r2SCAN predicts that orthorhombic Pd2ZrMg [Cmmm, #65] (+4.5% biaxial strain in the (100) plane, other dimensions held) has a calculated bandgap energy of 0.00 eV. rVV10 predicts that triclinic C4H6O2Se2 [P-1, #2] has a calculated bandgap energy of 1.52 eV. BEEF-vdW predicts that Hf3TaSe8 [R-3m] has a R(589 nm) of 40.70 %, a n(589 nm) of 2.781, an extinction coefficient k at 589 nm of 2.113, a n(193 nm) of 2.172 and an extinction coefficient k at 193 nm of 2.053. r2SCAN predicts that tetragonal BiIn3Te4 [I4/mmm, #139] has a lattice parameter along the a axis of 6.306 angstrom, a unit-cell parameter c of 12.75 angstrom, a theoretical density of 6.970 g/cm^3 and a mean distance to the closest neighbouring atom of 3.153 angstrom. r2SCAN+D3(BJ) gives monoclinic C5H8F4N2O [C2/c, #15] a minimum first-shell distance around N of 1.410 angstrom and a maximum first-shell bond length around nitrogen of 1.464 angstrom. r2SCAN+D3(BJ)-ATM predicts that monoclinic GaSr2P2O8F2 [P2_1/c, #14] (+1.5% biaxial strain in the (001) plane) has a strain energy per atom of 2.723 meV per atom and an avg. in-plane stress (+ = tension) of 2.233 GPa. LDA predicts that trigonal Si2Te3 [P-31m, #162] has a DOS near EF (about ±0.2 eV) of 0.371 states/eV per atom. rVV10 gives tetragonal Ga2AuRuLa [P4/nmm, #129] a heat of formation of -0.50 eV per atom. r2SCAN+D3(BJ) gives N [P21] (at 4 GPa) a Voigt–Reuss–Hill shear modulus of 4.58 GPa, a Hill Young's modulus EH of 12.90 GPa and a VRH Poisson's ratio of 0.408. HSE06 gives Ca4MgCdP2As2 [Cm] (-0.5% biaxial strain in the (001) plane) an atomic volume of 24.6 Å^3/atom. PBEsol gives tetragonal Ag5V2 [I4/mmm, #139] a calculated bandgap energy of 0.00 eV. HSE06 gives orthorhombic Bi2Fr9Sb [Immm, #71] an atomic volume of 54.8 Å^3/atom. MACE-MPA-0 (machine-learned potential) predicts that rhombohedral MgNdPO [R-3m, #166] (remark: without LO-TO splitting) has a highest Γ-point phonon frequency of 448 cm⁻¹. HSE06 predicts that tetragonal MnCsOSe [P4/nmm, #129] (remark: not the ground state) has a calculated bandgap energy of 0.00 eV. r2SCAN predicts that tetragonal Co4SrBaP8 [P4/mmm, #123] (at 6 GPa) has a lattice parameter along the a axis of 6.477 angstrom, a unit-cell parameter c of 5.342 angstrom, a theoretical density of 5.249 g/cm^3, a mean distance to the closest neighbouring atom of 2.271 angstrom, a minimum first-shell distance around P of 2.130 angstrom and a maximum first-shell bond length around phosphorus of 2.230 angstrom. WC gives a freestanding sheet of TaS2 (+1.2% uniaxial strain in its plane, at right angles to a shortest lattice vector) a work function Φ of 6.06 eV. PBEsol gives rhombohedral La4AsSe3 [R-3m, #166] a heat of formation of -1.93 eV per atom. r2SCAN predicts that hexagonal Mo4GeC2P [P-6m2, #187] has a theoretical density of 8.141 g/cm^3, a mean distance to the closest neighbouring atom of 2.253 angstrom, a lattice parameter along the a axis of 3.184 angstrom, a unit-cell parameter c of 11.88 angstrom and a Ge-site bond length averaged over the 6 nearest neighbours of 2.736 angstrom. HSE06 gives orthorhombic ZnAs2 [Pna2_1, #33] an atomic volume of 23.6 Å^3/atom. In experiments on ZnAs2 (P21/c), the volume is 23.29 Å³/atom (diffraction). WC predicts that cubic TaFeSr2O6 [Fm-3m, #225] (remark: doubtful: it includes the strain energy of another functional's geometry) has a heat of formation of -2.67 eV per atom. SOGGA gives tetragonal CdGa2ZnBa [I-4m2, #119] a heat of formation of -0.34 eV per atom. AM05 gives orthorhombic Sn4GaIn3 [Cmmm, #65] (remark: doubtful: it includes the strain energy of another functional's geometry) a heat of formation of 0.01 eV per atom. r2SCAN gives Zr5NiZn4 [P4/mmm] (+1.6% biaxial strain in the (001) plane, other dimensions held) a mean distance to the closest neighbouring atom of 2.875 angstrom, a minimum first-shell distance around Ni of 2.821 angstrom and a maximum first-shell bond length around nickel of 2.821 angstrom. WC predicts that rhombohedral PuCaO4 [R-3m, #166] (remark: doubtful) has a DOS near EF (about ±0.2 eV) of 0.836 states/eV per atom and a spin polarisation near the Fermi level of 100 %. PBEsol gives tetragonal Al3AgCo3 [I4mm, #107] a theoretical density of 6.602 g/cm^3, a mean distance to the closest neighbouring atom of 2.515 angstrom, a lattice parameter along the a axis of 2.741 angstrom, a unit-cell parameter c of 24.48 angstrom and an Al-site bond length averaged over the 12 nearest neighbours of 2.737 angstrom. PBEsol gives orthorhombic WO3 [Pbcn, #60] (-1% biaxial strain in the (001) plane) (remark: doubtful) a directionally averaged hole effective mass (harmonic mean) of 1.840 mₑ. HSE06+D3 predicts that trigonal Mo2ZrO8 [P-3m1, #164] (-1% uniaxial strain along [1-100]) has a lattice parameter along the a axis of 5.825 angstrom, a unit-cell parameter c of 6.119 angstrom, a theoretical density of 3.769 g/cm^3, a mean distance to the closest neighbouring atom of 1.770 angstrom, a minimum first-shell distance around Zr of 2.069 angstrom and a maximum first-shell bond length around zirconium of 2.073 angstrom. Measurements on unstrained Mo2ZrO8 (monoclinic, C2/c) find a density of 4.771 g/cm³ (powder, X-ray density, X-ray diffraction). PBEsol predicts that Co2AlSn [I4/mmm] has a theoretical density of 8.354 g/cm^3, a mean distance to the closest neighbouring atom of 2.522 angstrom, a lattice parameter along the a axis of 8.411 angstrom and a unit-cell parameter c of 5.925 angstrom. HSE06 gives tetragonal Cd3Au4La [P4/mmm, #123] (remark: without LO-TO splitting) a highest Γ-point phonon frequency of 181 cm⁻¹. optB88-vdW gives triclinic PtLaO4 [P-1, #2] (on the lattice of LaNiO4) a DOS near EF (about ±0.2 eV) of 0.563 states/eV per atom. r2SCAN+rVV10 predicts that tetragonal NiPdYBaO5 [P4mm, #99] has a calculated bandgap energy of 0.00 eV. SevenNet-0 (machine-learned potential) gives orthorhombic NiSr2F6 [Cmce, #64] (remark: without LO-TO splitting) a highest Γ-point phonon frequency of 469 cm⁻¹.